BaHfZn2 [P4/mmm], +2% uniaxial strain along [110] by PBEsol → volume per atom 23 Å^3/atom
trigonal HgCd<sub>2</sub>S<sub>2</sub>Se [P3m1] by Stillinger-Weber (force field) → volume per atom 26 Å^3/atom
hexagonal Zn<sub>3</sub>LuPAs<sub>2</sub> [P-6m2], +1% uniaxial deformation along [0001] by PBEsol+U → volume per atom 24 Å^3/atom
PdNiSn2 [P21/m] by PET-OMat-S (machine-learned potential) → volume per atom 19 Å^3/atom
rhombohedral InBSbAs [R3m] by PET-MAD-S 1.6 (machine-learned potential) → volume per atom 22 Å^3/atom
orthorhombic Ni<sub>5</sub>Pd<sub>4</sub>Fe<sub>2</sub>Mn [Pmm2], (001) in-plane biaxial strain of -2% by PBEsol → volume per atom 12 Å^3/atom
WS2 [P63/mmc], +1.6% biaxial strain in the (0001) plane by PET-OMAD-S+D3(BJ) (machine-learned potential) → volume per atom 17 Å^3/atom; vs experiment: unstrained WS2 (P63/mmc): volume 17.68 Å³/atom (diffraction)
Ta2NbP3 [P-6] by revPBE → volume per atom 18 Å^3/atom
tetragonal ordered Sn<sub>0.25</sub>Si<sub>0.75</sub> [P-4m2], (110) in-plane biaxial strain of +2% by SevenNet-0 (machine-learned potential) → volume per atom 24 Å^3/atom
rhombohedral Zn<sub>5</sub>MgO<sub>6</sub> [R3], (0001) in-plane biaxial strain of +1% by rigid-ion Morse (force field) → volume per atom 12 Å^3/atom
B1 PbSe by MACE-MPA-0 (machine-learned potential) → volume per atom 30 Å^3/atom; vs experiment: volume 28.45 Å³/atom (120 K, diffraction)
orthorhombic Bi<sub>2</sub>InAg [Immm] by PBE → volume per atom 29 Å^3/atom
Ta2NbWSe8 [P2/m] by PW91 → volume per atom 22 Å^3/atom
trigonal Al<sub>3</sub>YN<sub>4</sub> [P3m1] by PET-OMat-S+D3(BJ) (machine-learned potential) → volume per atom 12 Å^3/atom
monoclinic ordered Hf<sub>0.5</sub>Ti<sub>0.5</sub>NbC<sub>2</sub> [C2/m], (001) in-plane biaxial strain of +1.2% by PBE → volume per atom 12 Å^3/atom
tetradymite-type Sb<sub>2</sub>SeTe<sub>2</sub>, +2.4% uniaxial deformation along [0001] by PBE+D3(BJ) → volume per atom 30 Å^3/atom; vs experiment: unstrained Sb2SeTe2 (R-3m): volume 30.32 Å³/atom (302 K, diffraction)
HfGeO4 [Pmn21], at 20 GPa by r²SCAN → volume per atom 10 Å^3/atom; vs experiment: HfGeO4 (I41/a) at ambient pressure: volume 10.34 Å³/atom (diffraction)
rhombohedral ordered Ge<sub>0.875</sub>Si<sub>0.125</sub> [R3] by LDA → volume per atom 20 Å^3/atom
hexagonal Zn<sub>2</sub>CdSe<sub>3</sub> [P6<sub>3</sub>mc] by PBE → volume per atom 26 Å^3/atom
elpasolite InKCs<sub>2</sub>F<sub>6</sub> by PET-MAD-S 1.6 (machine-learned potential) → volume per atom 20 Å^3/atom
rhombohedral ordered Ga<sub>0.5</sub>Al<sub>0.5</sub>N [R-3m] by PET-OMat-S (machine-learned potential) → volume per atom 9 Å^3/atom
cubic Sn<sub>2</sub>Ag [Fm-3m] by revPBE → volume per atom 27 Å^3/atom
Sb2S3 [R-3m], -0.75% biaxial strain in the (0001) plane by LDA → volume per atom 23 Å^3/atom; vs experiment: unstrained Sb2S3 (Pnma): volume 24.37 Å³/atom (diffraction)
anatase TiO2 [I41/amd], +2% uniaxial strain along [001] by rigid-ion Morse (force field) → volume per atom 12 Å^3/atom; vs experiment: unstrained TiO2 (I41/amd): volume 11.37 Å³/atom (298 K, diffraction)
TaVMo [P3m1] by optB88-vdW → volume per atom 16 Å^3/atom
GaP by AM05 → volume per atom 20 Å^3/atom; vs experiment: volume 20.24 Å³/atom (diffraction)
SiC [Pmm2], +1.5% biaxial strain in the (100) plane by PBEsol → volume per atom 11 Å^3/atom; vs experiment: unstrained SiC (R3m): volume 10.36 Å³/atom (diffraction)
TiSnPt2S8 [C2/m], +3.6% biaxial strain in the (001) plane by GFN1-xTB (tight binding) (remark: doubtful: it relaxed to a cell whose proportions differ from the given one's by over 8%) → volume per atom 20 Å^3/atom
tetragonal ZrPbO<sub>3</sub> [P4mm] by rVV10 → volume per atom 15 Å^3/atom; vs experiment: ZrPbO3 (Pbam): volume 14.25 Å³/atom (300 K, diffraction)
tetragonal GaIn<sub>2</sub>Sb<sub>3</sub> [I-4m2] by PBE → volume per atom 34 Å^3/atom
trigonal Ga<sub>4</sub>B<sub>2</sub>N<sub>3</sub>P<sub>3</sub> [P3m1], at a pressure of 6 GPa by rev-vdW-DF2 → volume per atom 12 Å^3/atom
AlAs by WC → volume per atom 23 Å^3/atom; vs experiment: volume 22.67 Å³/atom (diffraction)